ZnF₂ in #225
functional: revPBE
volume: 11.2 Å³ per atom
lab value: ZnF2 (P42/mnm): volume = 11.56 Å³/atom (diffraction)